Calculated properties

## ordered Mg₀.₅Cd₀.₂₅Zn₀.₂₅O (P4mm)
SevenNet-l3i5 (machine-learned potential) results
arithmetic mean of the Voigt and Reuss shear moduli: 46.70 GPa
E_VRH: 125.0 GPa
elastic stiffness c11: 256.3 GPa
elastic stiffness c12: 90.38 GPa
elastic stiffness c13: 116.6 GPa
elastic stiffness c33: 116.4 GPa

## In1 O3 Sc1 (Cm)
SevenNet-l3i5+D3(BJ) (machine-learned potential) results
arithmetic mean of the Voigt and Reuss shear moduli: 39.43 GPa
E_VRH: 108.1 GPa
Poisson's ratio (Voigt–Reuss–Hill average): 0.370
polycrystalline longitudinal elastic wave velocity v_l: 5.960 km/s
S-wave velocity of the polycrystalline material: 2.704 km/s
Debye temperature from elastic constants: 388.1 K

## TiPtSi2 (P4/mmm), on the lattice of TiNiSi2
MACE-MPA-0 (machine-learned potential) results
arithmetic mean of the Voigt and Reuss shear moduli: 75.58 GPa
E_VRH: 212.6 GPa
elastic stiffness c11: 429.4 GPa
elastic stiffness c12: 365.8 GPa
elastic stiffness c13: 335.4 GPa
elastic stiffness c33: 471.1 GPa

## Al1 Bi3 In2 (P3m1)
PET-MAD-S 1.6 (machine-learned potential) results
arithmetic mean of the Voigt and Reuss shear moduli: 20.05 GPa
E_VRH: 51.22 GPa
elastic stiffness c11: 69.39 GPa
elastic stiffness c12: 25.24 GPa
elastic stiffness c13: 20.48 GPa
elastic stiffness c33: 73.60 GPa

## Pb2TiNbO6 (P4/mmm)
SevenNet-l3i5 (machine-learned potential) results
arithmetic mean of the Voigt and Reuss shear moduli: 70.34 GPa
E_VRH: 184.2 GPa
elastic stiffness c11: 285.8 GPa
elastic stiffness c12: 98.43 GPa
elastic stiffness c13: 101.0 GPa
elastic stiffness c33: 278.3 GPa

## Ta3Ge2Si (P-3m1)
PET-OMAD-S (machine-learned potential) results
arithmetic mean of the Voigt and Reuss shear moduli: 47.84 GPa
E_VRH: 130.2 GPa
elastic stiffness c11: 227.4 GPa
elastic stiffness c12: 99.04 GPa
elastic stiffness c13: 143.1 GPa
elastic stiffness c33: 181.8 GPa

## Ca2SnO4 (P21/c)
DFT-PBEsol results
arithmetic mean of the Voigt and Reuss shear moduli: 22.11 GPa
E_VRH: 56.00 GPa
Poisson's ratio (Voigt–Reuss–Hill average): 0.267
polycrystalline longitudinal elastic wave velocity v_l: 4.097 km/s
S-wave velocity of the polycrystalline material: 2.311 km/s

## zinc-blende GaAs (F-43m)
DFT-PBE results
arithmetic mean of the Voigt and Reuss shear moduli: 40.59 GPa
E_VRH: 99.64 GPa
elastic stiffness c11: 99.44 GPa
elastic stiffness c12: 41.73 GPa
elastic stiffness c44: 51.01 GPa
experimental value: shear modulus = 46.6 GPa, Young's modulus = 124 GPa, C11 = 118.8 GPa (single crystal, 293 K, ultrasonic), C12 = 53.8 GPa (zincblende, 300 K, recommended value), C44 = 59.44 GPa (zincblende, single crystal, 298 K, adiabatic)